Computed values

In the lab, TiTe2 (P-3m1) shows a volume of 26.76 Å³/atom (diffraction). 1T-TiTe₂ was studied in optB88-vdW, where its atomic volume equals 28.4 Å³/atom.

As measured, unstrained TeO3 (VF3-type rhombohedral (phase I, beta-TeO3), R-3c) has a band gap of 3.25 eV (powder). beta-TeO₃ (-0.8% uniaxial strain parallel to [0001]) was studied in HSE06, where its calculated bandgap energy equals 3.06 eV.

Within HSE06@PBE, trigonal GeSi₅ [P3̄m1] (-2% uniaxial strain parallel to [0001]) is found to have a calculated lowest direct bandgap of 1.554 eV.

As measured, unstrained Hf2Ge (I4/mcm) has a band gap of 0 eV (metallic, no gap). tetragonal Hf₂Ge [I4/mcm] (+3% uniaxial strain parallel to [110]) was studied in PBEsol, where its calculated bandgap energy equals 0.00 eV.

stannite Cu₂HgGeS₄ (-1% equibiaxial strain in (100)) was studied in r2SCAN+D3(BJ)-ATM+SOC, where its strain energy equals 1.009 meV atom⁻¹ and its direction-averaged in-plane stress σ_ip (positive for tension) equals -0.824 GPa.

Pb4SSeTe2 [Imm2] was studied in r2SCAN, where its hole effective mass (harmonic mean over directions) equals 0.247 m₀ and its relative energy vs. P4/mmm ordering equals -16.58 meV atom⁻¹.

hexagonal CrAs₂ [P6₃/mmc] was studied in r2SCAN, where its calculated bandgap energy equals 0.00 eV.

Within HSE06, monoclinic Cs₂SrSnGeTe₄ [Cm] (constrained to the Cs₂SrSnGeSe₄ lattice) is found to have a calculated bandgap energy of 1.26 eV.

tetragonal Fe₃GaTl₂ [P4/mmm] was studied in PBEsol (remark: doubtful), where its magnetic moment per atom equals 1.08 μB/atom.

Within r2SCAN, orthorhombic Ti₃SiGe [Cmcm] is found to have an atomic volume of 16.6 Å³/atom.

When unstrained ZnO (phase not stated) is measured, the electron mass is 0.27 m_e (4 K). trigonal ZnO [P3m1] (+2.4% equibiaxial strain in (0001)) was studied in r2SCAN, where its conduction-band effective mass equals 0.18 m₀.

Within LDA, cubic NaBaSnNbO₆ [F4̄3m] (remark: doubtful: it includes the strain energy of another functional's geometry) is found to have a formation energy per atom of -2.68 eV per atom.

Within PBEsol, tetragonal Cd₄ZnSeTe₄ [I4̄m2] (remark: without LO-TO splitting) is found to have a top zone-centre optical mode of 184 cm-1.

Li4HF3 [Pm-3m] (-1.5% uniaxial strain along [111]) was studied in LDA (remark: doubtful), where its conduction-band effective mass equals 1.33 m₀.

rhombohedral Fe₆ZnSi [R3̄m] was studied in PET-OMat-S (machine-learned potential), where its atomic volume equals 11.3 Å³/atom.

trigonal LaBiGeN₂O₂ [P3m1] was studied in PBEsol (remark: without LO-TO splitting), where its top zone-centre optical mode equals 952 cm-1.

Within revTPSS, tetragonal TiGeO₄ [I4̄] (+1.5% equibiaxial strain in (001)) is found to have a calculated bandgap energy of 4.62 eV.

Within v2-sregTM, V5RuGe2 [P-4m2] (-1.6% uniaxial strain along [100]) is found to have a density of states within about 0.2 eV of the Fermi energy of 0.544 states/eV per atom.

Within HSE06, monoclinic Sn₂SSeTe₂ [P2] is found to have a calculated bandgap energy of 1.14 eV.

hexagonal Co₄RuNi [P6̄m2] was studied in r2SCAN+rVV10, where its atomic volume equals 11.2 Å³/atom.

orthorhombic IrSiP [Pmn2₁] (+1.5% equibiaxial strain in (010)) was studied in HSEsol, where its calculated bandgap energy equals 0.62 eV.

orthorhombic NiGeF₄ [Pmn2₁] was studied in HSE06, where its maximum site-projected spin moment equals 1.797 μ_B.

Within PBEsol, tetragonal Cd₂InVAs₄ [I4̄] (remark: without LO-TO splitting) is found to have a top zone-centre optical mode of 320 cm-1.

Within PBEsol, monoclinic Y₂ZnPtO₆ [C2/m] is found to have an atomic volume of 11.7 Å³/atom.